{"formula": "LiPb₃SiSe₄Br₃", "sg": "#147", "xc": "HSE06 hybrid DFT", "volume [Å³ per atom]": 31.7}
{"formula": "RbHf₃TiN₅", "sg": "#11", "xc": "r2SCAN meta-GGA", "volume [Å³ per atom]": 12.9}
{"formula": "NaCa₃IrO₆", "sg": "#167", "xc": "r2SCAN meta-GGA", "volume [Å³ per atom]": 12.4}
{"formula": "Cu₁₅InAl₁₆Te₁₆S₁₆", "sg": "#1", "case": "NSP calculation", "xc": "B3LYP", "volume [Å³ per atom]": 24.3}
{"formula": "magnesium indium telluride", "sg": "#166", "xc": "HSE06+D3", "volume [Å³ per atom]": 32.3}
{"formula": "FeTaO4", "sg": "P2/c", "xc": "HSE06 hybrid DFT", "volume [Å³ per atom]": 12.3}
{"formula": "Cs₂TiTe₃", "sg": "#63", "xc": "r²SCAN+rVV10", "volume [Å³ per atom]": 41.6}
{"formula": "Cd₄Ta₃SbO₁₄", "sg": "#51", "xc": "r2SCAN meta-GGA", "volume [Å³ per atom]": 12.7}
{"formula": "Sc₃N₂S", "sg": "#194", "xc": "r2SCAN meta-GGA", "volume [Å³ per atom]": 13.3}
{"formula": "TiTa₁₁WSi₃B₁₄", "sg": "#59", "xc": "DFT (PBEsol)", "volume [Å³ per atom]": 10.9}
{"formula": "KZr₃O₂N₂", "sg": "#186", "xc": "r2SCAN meta-GGA", "volume [Å³ per atom]": 13.1}
{"formula": "RbNaCuP", "sg": "#59", "xc": "r2SCAN meta-GGA", "volume [Å³ per atom]": 24.7}
{"formula": "strontium hexafluorotitanate", "sg": "#225", "xc": "r2SCAN meta-GGA", "volume [Å³ per atom]": 19.7}
{"formula": "Ni₈Nb₁₅MoO₄₈", "sg": "#1", "xc": "r²SCAN+U", "volume [Å³ per atom]": 11.2}
{"formula": "Pb2ZnSi2O7", "sg": "Fddd", "xc": "r2SCAN meta-GGA", "volume [Å³ per atom]": 14.1}
{"formula": "Al₅O₆(AsO₄)", "sg": "#31", "xc": "r2SCAN meta-GGA", "volume [Å³ per atom]": 11.6}
{"formula": "Y₃Pd₈Si₈", "sg": "#123", "xc": "r2SCAN meta-GGA", "volume [Å³ per atom]": 17.6}
{"formula": "BaSr3Fe2Ti2O12", "sg": "P4/mmm", "xc": "r²SCAN+U", "volume [Å³ per atom]": 11.9}
{"formula": "V₃AuC₂", "sg": "#164", "xc": "r2SCAN meta-GGA", "volume [Å³ per atom]": 11.3}
{"formula": "vanadium dioxyfluoride", "sg": "#14", "xc": "r²SCAN+rVV10", "volume [Å³ per atom]": 13.3}
{"formula": "Li₃Mo₆Te₈", "sg": "#1", "case": "NSP calculation", "xc": "r²SCAN+rVV10", "volume [Å³ per atom]": 23.2}
{"formula": "SmNi2Si2", "sg": "I4/mmm", "experimental value": "volume = 15.30 Å³/atom (diffraction)", "xc": "r2SCAN meta-GGA", "volume [Å³ per atom]": 15.2}
{"formula": "YPdIn2", "sg": "Cmcm", "xc": "r2SCAN meta-GGA", "volume [Å³ per atom]": 22.0}
{"formula": "Rb4Hf4SnO12", "sg": "P-3m1", "xc": "r2SCAN meta-GGA", "volume [Å³ per atom]": 14.5}
{"formula": "Cu₁₂GeV₄Te₁₆", "sg": "#217", "xc": "r2SCAN meta-GGA", "volume [Å³ per atom]": 25.8}
{"formula": "Mg2As2O7", "sg": "P21", "experimental value": "Mg2As2O7 (C2/m): volume = 11.77 Å³/atom (diffraction)", "xc": "r2SCAN meta-GGA", "volume [Å³ per atom]": 11.9}
{"formula": "Pt2CuZn", "sg": "P4/mmm", "xc": "r2SCAN meta-GGA", "volume [Å³ per atom]": 13.8}
{"formula": "Zn₂InGaSb₂Te₂", "sg": "#1", "xc": "r²SCAN+rVV10", "volume [Å³ per atom]": 29.9}
{"formula": "Ta2NbC3", "sg": "P63/mmc", "xc": "r2SCAN meta-GGA", "volume [Å³ per atom]": 11.1}
{"formula": "gold(I) iodide", "sg": "#154", "experimental value": "AuI (P42/ncm): volume = 32.48 Å³/atom (diffraction)", "xc": "r2SCAN meta-GGA", "volume [Å³ per atom]": 36.1}
{"formula": "NdSc(BO₃)₂", "sg": "#148", "xc": "r2SCAN meta-GGA", "volume [Å³ per atom]": 11.5}
{"formula": "pyrochlore lanthanum hafnate", "xc": "HSE06 hybrid DFT", "volume [Å³ per atom]": 14.2}